{"compound": "HgCdTe2", "space_group": "P-4m2", "method": "r²SCAN", "volume [Å³ per atom]": 35.4}
{"compound": "FeNbGe2", "space_group": "Pmmn", "system": "spins parallel", "method": "rev-vdW-DF2", "volume [Å³ per atom]": 15.2}
{"compound": "tetragonal InZn3Ca", "space_group": "#107", "method": "r²SCAN", "volume [Å³ per atom]": 20.7}
{"compound": "tetragonal ordered Hf0.5Ti0.5Ir2Zn", "space_group": "#119", "system": "ε_biax = +0.8% in the (001) plane", "method": "PET-OMat-S (machine-learned potential)", "volume [Å³ per atom]": 15.2}
{"compound": "Chevrel-phase Mo3Te4", "system": "ε_biax = +1.6% in the (11-20) plane", "experimental value": "unstrained Mo3Te4 (R-3): volume = 24.94 Å³/atom (293 K, diffraction)", "method": "PBEsol", "volume [Å³ per atom]": 25.1}
{"compound": "Pd3Ni2AgIn2", "space_group": "R3m", "method": "HSE06", "volume [Å³ per atom]": 15.4}
{"compound": "cubic Mo15Ta", "space_group": "#221", "system": "ε_biax = +1% in the (001) plane", "method": "r²SCAN", "volume [Å³ per atom]": 16.0}
{"compound": "tetragonal Cu2Ag2Ir3", "space_group": "#107", "method": "optB88-vdW", "volume [Å³ per atom]": 14.7}
{"compound": "Zn2Hf2GeO8", "space_group": "C2/m", "method": "LDA", "volume [Å³ per atom]": 11.4}
{"compound": "Ti5VAlC3", "space_group": "R3m", "system": "-1% uniaxial strain along [0001]", "method": "PET-OMat-S (machine-learned potential)", "volume [Å³ per atom]": 12.9}
{"compound": "Rh8Ge", "space_group": "I4/mmm", "system": "-1.5% biaxial strain in the (110) plane", "method": "CHGNet 0.3.0 (machine-learned potential)", "volume [Å³ per atom]": 14.3}
{"compound": "trigonal Al3PtTiTa", "space_group": "#164", "system": "P-3m1 ordering, 25% unlike pairs", "method": "PBEsol", "volume [Å³ per atom]": 15.3}